According to rev-vdW-DF2, beta-In2Se3 (R-3m) has a density of 6.08 g/cm³ and an energy above competing phases of 7 meV/atom. In experiments on In2Se3 (orthorhombic), the density is 5.67 g/cm³.
According to r2SCAN, TlGa2Cl7 (C2) has a density of 3.19 g/cm³, an energy above competing phases of -2 meV/atom and a cohesive energy of 3.03 eV/atom.
According to r2SCAN, Na3AlTa2O8 (Pmc2_1) has a volume of 11.9 Å³/atom.
At the TASK level, BaSrBr4 (Pmc2_1) shows a calculated excess of the least direct gap over the band gap in TASK of 0.03 eV.
At the r2SCAN+D4 level, stibnite Sb2S3 (Pnma) shows an electron effective mass of 0.45 m_e.
At the r2SCAN level, AcGe3 (P6_3/mmc) shows a formation energy of -0.45 eV/atom.
At the perturbation theory for the dielectric response (r2SCAN) level, LiGeBr3 (R3c) shows an electronic permittivity behind the polarons of 4.16.
According to r2SCAN+rVV10, CaCd2As2 (P-3m1) has a hole mass in the heaviest direction of 0.59 mₑ, a holes' distance to the next band at their edge of 0.00 eV, an electrons' least distance to the next band, among the states near their edge of 0.31 eV, a holes' least distance to the next band, among the states near their edge of 0.00 eV, a distance from the electrons' edge to the other spin's of 0.00 eV and a distance from the holes' edge to the other spin's of 0.00 eV.
At the HSE06 level, SrCaSi (Pnma) shows a volume of 30.4 Å³/atom. Experiment gives it a volume of 30.63 Å³/atom (diffraction).
At the r2SCAN level, Sr(N3)2 (I4/mmm) shows a magnetic moment of 0.00 μB/atom.
At the r2SCAN level, La2InGaO6 (P2_1/c) shows an electronic permittivity of 4.55, a lowest optical vibration at Γ of 85 cm⁻¹ and a highest vibration at Γ, with the longitudinal shift of 651 cm⁻¹.
According to rev-vdW-DF2, HgTaS2 (P6_3/mmc) has a magnetic moment of 0.00 μB/atom.
At the r2SCAN level, RaSn2P2 (Pnma) shows a volume of 29.0 Å³/atom.
At the r2SCAN level, Ba6AgInN2 (Cm) shows a largest atomic moment of 0.24 μB, a magnetisation of 0.02 T, a size of the spin polarisation at Fermi level of 15 % and a lead of parallel spins over the best other order of 24.8 meV per magnetic atom.
According to r2SCAN+rVV10, C15 LaNi2 (Fd-3m) has a density of 8.85 g/cm³, an energy above competing phases of 12 meV/atom, a cohesive energy of 4.94 eV/atom and a states at Fermi level of 0.50 per eV per atom.
According to r2SCAN, KCd2 (Imma) has a volume of 31.2 Å³/atom.
According to r2SCAN+rVV10, low leucite (KAlSi2O6) has a lowest optical vibration at Γ of 28 cm⁻¹ and a highest vibration at Γ, with the longitudinal shift of 1160 cm⁻¹.
At the r2SCAN level, Ti2NbO2N3 (Cmcm) shows an electronic permittivity of 9.30, a lowest optical vibration at Γ of 114 cm⁻¹, a highest vibration at Γ, with the longitudinal shift of 835 cm⁻¹, a lowest polar vibration of 150 cm⁻¹ and a static birefringence of 4.49.
According to Boltzmann equation in PET-MAD, on a structure that the potential relaxed and DFT didn't, BaInGaP2 (P-6m2) (temperature: 300) has a mean lattice thermal conductivity at 300 K by the Boltzmann equation in a learned potential of 6.24 W/(m K), a lattice thermal conductivity in its best direction at 300 K by the Boltzmann equation in a learned potential of 7.33 W/(m K), a lattice thermal conductivity in its worst direction at 300 K by the Boltzmann equation in a learned potential of 4.08 W/(m K), a ratio of the best direction's lattice thermal conductivity to the worst's at 300 K by the Boltzmann equation in a learned potential of 1.79, a mean lattice thermal conductivity with one isotope of each element at 300 K by the Boltzmann equation in a learned potential of 6.32 W/(m K) and a mean width of the phonons, as a share of their frequency, at 300 K by the Boltzmann equation in a learned potential of 1.2 %.
At the HSE06 level, MgCuAl3Sb4 (P-43m) shows a calculated least direct gap of 0.39 eV.
According to Boltzmann equation in r2SCAN, YRhO3 (Pnma) has a mean lattice thermal conductivity at 300 K by the Boltzmann equation in r2SCAN of 4.92 W/(m K).
At the r2SCAN+U level, CoAsO4 (I41md) shows a magnetic moment of 0.00 μB/atom.
According to LDA, MgZrIr2 (Fm-3m) has a density of 13.25 g/cm³ and a states at Fermi level of 0.11 per eV per atom.
At the HSE06 level, Sr2(PF6)2ClF (C2) shows a calculated least direct gap of 7.97 eV.
According to PBEsol, LiRh2Sn (Fm-3m) has a logarithmic mean energy of the phonons that couple of 16.1 meV and a product of λ and the phonons' mean square energy of 48 meV².
According to DD-RSH-CAM with spin-orbit coupling, Na2ZnSiS4 (I-4) has a calculated band gap of 5.43 eV.
At the r2SCAN level, PtInSn (F-43m) shows a volume of 22.1 Å³/atom.
According to r2SCAN+rVV10, LiBr3·H2O (Cm) has a volume of 22.0 Å³/atom.
At the r2SCAN with the coupling to phonons level, Ca2Rh2H5 (P4/mmm) shows a Sommerfeld coefficient γ in r2SCAN of 4.99 mJ/(mol K²).
According to r2SCAN, KSeO2Cl (P2_1/m) has a density of 2.75 g/cm³, an energy above competing phases of 31 meV/atom and a cohesive energy of 3.36 eV/atom.
At the the Wannier-Mott model (on r2SCAN's masses and permittivity) level, rhombohedral BiAlO3 shows a binding energy of the exciton by the Wannier-Mott model of 0.171 eV and a radius of the exciton by the Wannier-Mott model of 7.4 Å.
At the r2SCAN level, Mg2ScSbO6 (R3) shows a volume of 11.0 Å³/atom.